DFT results

With vdW-DF2, we obtain for Ca₂PtO₄ (Cmmm) (remark: doubtful) a hole mass (harmonic mean over directions) of 1.695 m_e.
Calculations on VNi (P4/mmm) with r2SCAN yield a volume of 11.6 Å³/atom.
Measurements on Cu2GeTe3 (phase not stated) find a formation enthalpy of -92 kJ/mol, or -0.159 eV/atom (298 K, EMF). Calculations on Cu2GeTe3 (Cm) with HSE06 yield an energy of formation of -0.12 eV/atom.
With r2SCAN, we obtain for RbB₃S₅ (P1) a volume of 22.0 Å³/atom.
As measured, UMn2Ge2 (I4/mmm) has a net moment of 1.2 μB/atom (roughly, at a low temperature, by pulsed-field magnetisation, on a single crystal). With HSE06, we obtain for UMn₂Ge₂ (I4/mmm) (+3.6% biaxial strain in the (001) plane, other dimensions held) a net moment of 2.24 μB/atom.
Calculations on La₄Cd₄SiGe₃ (C2) with r2SCAN yield an energy of formation of -0.61 eV/atom.
With HSE06, we obtain for Mo₁₆AgAu (C2/m) (on the lattice of Ta16AgAu) (remark: doubtful: a control may not isolate what it is meant to, or may not be quite as described) a density of states within about 0.4 eV of the Fermi level of 0.697 states/eV per atom.
With LDA, we obtain for Ti₃WSe₃Te₅ (P3m1) a density of states within about 0.4 eV of the Fermi level of 0.552 states/eV per atom.